1. 2H-MoTe2 [P6_3/mmc], two-dimensional (2D) nanosheet, 1L nanosheet: LDA ionization potential (IP) 5.06 eV [measured: MoTe2 (P63/mmc): ionisation energy 4.9 eV ((0001) face, photoemission)]
2. BiSbS3, two-dimensional (2D) nanosheet: PBE+D3(BJ) ionization potential (IP) 5.86 eV
3. Al2NP(11-20) surface [P3m1], t_film = 6.9 Å: vdW-DF-C09 ionization potential (IP) 5.17 eV
4. Cd2SSe(11-20) surface [P3m1], t_film = 6.3 Å: PBEsol ionization potential (IP) 5.95 eV
5. Ge(110) surface [Ia-3], 9.8 Å layer with hydrogen surface passivation: PBEsol ionization potential (IP) 4.17 eV
6. vacancy-ordered double perovskite SnCs2Cl6(110) surface, t_film = 14.6 Å: r2SCAN ionization potential (IP) 7.48 eV
7. Pb5SSe4(110) surface [I4/mmm], t_film = 9.1 Å: PW91 ionization potential (IP) 4.36 eV
8. GaCsS2-mC16(001) surface, t_film = 8.3 Å: HSE06 ionization potential (IP) 5.94 eV
9. 3R-InSe, two-dimensional (2D) nanosheet, 3L: PBE+D3(BJ) ionization potential (IP) 5.48 eV
10. ZnCdTe2, film, in (11-20) orientation,, parent-cubic {110} orientation, thickness of about 9 Å, with replacement of the outermost tellurium by selenium: PBEsol ionization potential (IP) 5.39 eV
11. KCsSe(110) surface [F-43m], t_film = 11.3 Å: PBEsol ionization potential (IP) 3.31 eV
12. β-Ge3N4(0001) surface, t_film = 7.7 Å: PBE ionization potential (IP) 5.73 eV
13. RbCs2I3(110) surface [I4/mmm], t_film = 7.5 Å: PBE+D3 ionization potential (IP) 5.25 eV
14. WS2 [P6_3/mmc], two-dimensional (2D) nanosheet, 3L: PBEsol ionization potential (IP) 5.16 eV [measured: WS2 (R3m): ionisation energy 5.74 eV (film, 1 layer)]
15. WMoSe4 [Pmma], sheet, 1 layer: vdW-DF-cx ionization potential (IP) 5.33 eV
16. BiSbTe3 [R3m], two-dimensional (2D) nanosheet, 1L nanosheet: PBE+D3(BJ) ionization potential (IP) 5.09 eV
17. AlGa2As3(010) surface [Imm2], t_film = 18.1 Å: MS2 ionization potential (IP) 5.32 eV
18. beta-Si3N4(0001) surface, t_film = 4.4 Å: revPBE+D3(BJ) ionization potential (IP) 5.72 eV
19. 3R-MoSSe, two-dimensional (2D) nanosheet, 4L: HSE06 (remark: doubtful: the step to a band edge, which was taken from another method's bands, may not hold here) ionization potential (IP) 3.70 eV
20. β-MgCl2 [P-3m1], sheet, 1 layer: r2SCAN+rVV10 ionization potential (IP) 8.62 eV
21. Y2GaInN4 [R-3m], (11-20) surface, 8.4 Å film: r2SCAN ionization potential (IP) 3.87 eV
22. Li2SiO3(110) surface [Cmc2_1], t_film = 14.0 Å: PBEsol ionization potential (IP) 5.86 eV
23. Zn5Se4Te(100) surface [I-4m2], t_film = 6.1 Å: BLYP+D3(BJ) ionization potential (IP) 4.88 eV
24. SnGeSeTe [R3m], (11-20) surface, 4.2 Å film: r2SCAN+rVV10 ionization potential (IP) 4.83 eV
25. AlScLa2O6(11-20) surface [R-3], t_film = 8.3 Å: r2SCAN ionization potential (IP) 6.11 eV
26. rutile HfO2(100) surface, t_film = 4.8 Å: PBEsol ionization potential (IP) 7.67 eV
27. CSi3(11-20) surface [P3m1], t_film = 3.4 Å: LDA ionization potential (IP) 4.77 eV
28. HfGeO4 [I41/a], (001) surface, 10.6 Å film: PBEsol ionization potential (IP) 7.40 eV
29. Zn3BeS3Se(11-20) surface [P3m1], t_film = 9.4 Å: PBEsol ionization potential (IP) 5.82 eV
30. ZrHgS3(11-20) surface [R-3c], t_film = 9.9 Å: WC ionization potential (IP) 6.06 eV
31. wurtzite AlN(10-10) surface, t_film = 8.1 Å: LDA ionization potential (IP) 5.93 eV [measured: AlN (P63mc): ionisation energy 9.5 eV (air-exposed epitaxial film, unchanged after sputter and anneal, synchrotron ARUPS)]
32. Zn2PI(11-20) surface [R3m], t_film = 4.0 Å: HSE06@PBE ionization potential (IP) 6.45 eV